When bcc Sn (space group #229) is calculated with GFN1-xTB (tight binding), the volume is 19.7 Å³ per atom. In the lab, Sn (I41/amd) shows a volume of 27.06 Å³/atom (298 K, diffraction).
We ran DFT (r2SCAN) on InGa2B3N6 (space group #156) (at 4.5 gigapascals) and found that its theoretical smallest direct gap is 0.855 eV.
When ZnSnO3 (space group #12) (uniaxial strain ε = -3% along [001]) is calculated with rigid-ion Morse (force field), the volume is 12.0 Å³ per atom.
When orthorhombic SiSe2 (+1% biaxial strain parallel to (100), zero out-of-plane strain) is calculated with DFT (LDA), the electron effective mass is 0.56 electron masses.
When In4PAsSb2 (space group #156) (-2.25% biaxial strain parallel to (0001)) is calculated with DFT (PBEsol), the volume is 29.4 Å³ per atom.
When YSc2GaN4 (space group #123) (-0.75% biaxial strain parallel to (001)) is calculated with DFT (PBE), the volume is 12.0 Å³ per atom.
We ran DFT (PBEsol) on SrHg (space group #63) and found that its volume is 32.0 Å³ per atom. Experimentally, SrHg (Pm-3m) has a volume of 30.93 Å³/atom (diffraction).
We ran DFT (PBE) on InGaO3 (space group #155) and found that its volume is 11.6 Å³ per atom. Measurements on InGaO3 (P63/mmc) find a volume of 11.42 Å³/atom (diffraction).